DFT results

- 14H-SiC: PBEsol+D3 calculated energy band gap 1.7 eV [experimental value: SiC (4H, P63mc): band gap 3.26 eV (indirect)]
- tetragonal Na3Fe2F7 in I4/mmm: r2SCAN magnetization M 0.0 μB per atom
- orthorhombic Ta2O5 in Pbam, +2.4% biaxial strain in the (010) plane: r2SCAN conduction-band effective mass 0.70 m_0
- monoclinic Ba3V4O9 in C2: PBE+U E_f -2.7 eV per atom
- trigonal SnSi4C in P3m1, -1.6% biaxial strain in the (0001) plane: MACE-MPA-0 (machine-learned potential) (remark: doubtful: it relaxed to a cell whose proportions differ from the given one's by over 8%) atomic volume 18 Å³ per atom
- L12 MgAg3: PBEsol atomic volume 17 Å³ per atom [experimental value: volume 17.34 Å³/atom (diffraction)]
- perovskite InCrO3: PBEsol (remark: not the ground state) largest local spin magnetic moment μ_spin 2.344 μ_B [experimental value: ordered moment 2.5 μB (for Cr, at 1.5 K, by neutron diffraction, on a polycrystal)]
- monoclinic ordered Mg0.75Cd0.25O in P2/m, on the lattice of Mg3ZnO4: HSE06 calculated energy band gap 3.8 eV
- orthorhombic Ag5NiSn2 in Pmmn, -0.8% biaxial strain in the (100) plane: PBEsol atomic volume 17 Å³ per atom
- Cu2GeTe3 in Cc: PBE calculated energy band gap 0.0 eV
- orthorhombic TiMoSi2 in Pmm2: LDA E_f -0.5 eV per atom
- cubic Fe in Fm-3m: SevenNet-l3i5 (machine-learned potential) polycrystalline longitudinal elastic wave velocity vl 4.971 km/s, isotropic aggregate VS 2.814 km/s, Debye temperature derived from elastic moduli 423.3 K [experimental value: Fe (Im-3m): longitudinal speed of sound 5960 m/s (298 K, Armco iron), transverse speed of sound 3.23 km/s (polycrystal, 293 K); Fe (phase not stated): Debye temperature 467 K (calorimetric, approximate high-temperature limit)]